First-principles data

[r2SCAN+rVV10] Sr3Pb3Bi6Te16 in R-3m, (0001) slab: surface energy γ = 0.2 J/m^2
[DFT-HSE06] Li2Ag4Be3Ge3S12 in Pc: computed lowest direct bandgap = 3.14 eV, computed band gap with SOC = 3.13 eV, ρ_calc = 3.81 g/cm^3, energy above the convex hull of competing phases = 4 meV/atom
[DFT-r2SCAN] Mo2Tc2C3 in P63/mmc, (10-10) slab: surface energy γ = 3.3 J/m^2
[DFT-PBEsol] nickeline (NiAs), (11-24) slab, non-spin-polarized: work function Φ = 4.9 eV
[r2SCAN+U, scaled to measurement] MgZnGaS3Cl in P21/c: Mn²⁺ luminescence energy from r2SCAN+U = 1.61 eV
[DFT-HSE06] NaLa12Sn2VO24 in R3: computed band gap with SOC = 1.76 eV
[DFT-r2SCAN] MnTi3N4 in P4/mmm: heat of formation = -1.6 eV atom⁻¹
[DFT-r2SCAN] EuAl3 in P63/mmc, (11-24) slab: work function Φ = 3.5 eV
[DFT-r2SCAN] Li14MnN5 in Cmmm: heat of formation = -0.4 eV atom⁻¹
[DFT-r2SCAN] LiSrCuGeSe4 in I-4, (001) slab: surface energy γ = 0.4 J/m^2
[r2SCAN+rVV10, with faces that a learned potential relaxed and DFT didn't] InAlSe3 in P61: energy of formation of a 5 nm nanocrystal based on surface slabs optimised with an ML potential instead of DFT = -0.728 eV atom⁻¹
[DFT-r2SCAN] NaHf12Ru10Bi4 in P4/mmm: area-weighted mean surface energy from the Wulff construction = 0.69 J/m^2, relative area of the most exposed facet family in the Wulff construction = 72 %, equilibrium morphology flatness = 4.98, elongation of the equilibrium crystal shape = 1, formation energy at a particle size of 5 nm = -0.508 eV atom⁻¹
[DFT-r2SCAN] RbBaZrNbO6 in F-43m: V/N = 14 Å³/atom
[DFT-HSE06] Ce3Si6N11 in P4bm: computed lowest direct bandgap = 3.56 eV, computed band gap with SOC = 3.46 eV
[DFT-r2SCAN] FeAl in P4/mmm: heat of formation = -0.2 eV atom⁻¹ [expt.: FeAl (Pm-3m): formation enthalpy -50 kJ/mol (thermochemical measurement)]
[DFT-HSE06] Pr6Dy9H4O15F11 in Cm (remark: 4f levels left out): computed energy band gap = 5.4 eV